Simulation summary

Task: estimate the DFT-r2SCAN result for ZnMoO4 (P21/c) (remark: without LO-TO splitting).
Answer: highest optical phonon frequency at Γ 1008 cm⁻¹
Experiment gives ZnMoO4 (P2/c) a highest zone-centre phonon of 878 cm⁻¹ (powder, FT-Raman).